Computed values

When InTa$_3$ [P4/mmm] is calculated with r2SCAN, the volume is 18.7 Å3/atom.
When magnesium metasilicate [Cm] is calculated with rigid-ion Morse (force field), the volume is 10.1 Å3/atom. Measurements on MgSiO3 (Pbca) find a volume of 10.42 Å³/atom (diffraction).
When CuPd$_2$Ni$_2$ [Cmcm] is calculated with PBEsol, the mean bond length at the Ni site for 12-fold coordination is 2.601 Å.
We ran r2SCAN on the GaInAg$_2$Te$_4$(100) surface [I$\bar{4}$2m] (t$_{film}$ = 12.5 Å) and found that its ionization energy is 4.81 eV.
We ran HSE06 on the InCu$_4$Pd$_7$(001) surface [P$\bar{1}$] (t$_{film}$ = 13.2 Å) (remark: doubtful: it includes the strain energy of another functional's geometry) and found that its surface energy per unit area is 1.30 J m-2.
When Ag$_2$KSbSe$_4$ [I$\bar{4}$2m] is calculated with CAM-B3LYP (remark: doubtful), the calculated largest energy gap near the Fermi level is 3.310 eV.
When Al$_3$In$_3$P$_5$As [Pmm2] is calculated with GW (G0W0 from r²SCAN), the calculated largest energy gap near the Fermi level is 1.916 eV and the calculated E$_{gap}$ (HOMO-LUMO) is 1.916 eV.
We ran r2SCAN on a neutral vanadium-on-phosphorus antisite (9-fold site) in NiVP [P$\bar{6}$2m] (27-atom supercell, referenced to the pure elements) and found that its E$_{form}$ is 3.33 eV.
When an iron-for-gallium substitution in Ga$_3$In$_5$As$_8$ [P3m1] (on 1 of 6 sublattice sites) is calculated with PBEsol (remark: doubtful: the moment doesn't fit the electron count, so bands are partly filled on this k-mesh), the total spin moment m$_s$ of the cell is 3.659 μ_B and the largest local spin magnetic moment μ$_{spin}$ is 2.900 μ_B.
We ran HSE06 on a neutral tin self-interstitial in SnCu$_6$O$_8$ [Fm$\bar{3}$m] (30-atom host supercell) (remark: doubtful: the run may have ended in a false, metastable or unconverged electronic or spin state) and found that its electronic density of states near the Fermi level (within about 0.4 eV) is 0.322 states/eV per atom.
We ran HSE06 on the (001) surface of BaAgI3 [C2/m] (20.3 Å film) and found that its mean nearest-neighbour distance is 2.970 Å, its z$_{max}$ − z$_{min}$ of the slab's atomic positions is 18.41 Å and its shortest interatomic contact is 2.799 Å.
When the NiPd$_2$(001) surface [I4/mmm] (t$_{film}$ = 5.4 Å) is calculated with HSE06 (remark: doubtful: the cells may be in different spin or electronic states, so their differences needn't come from the stated change), the magnetization M is 0.64 μB/atom.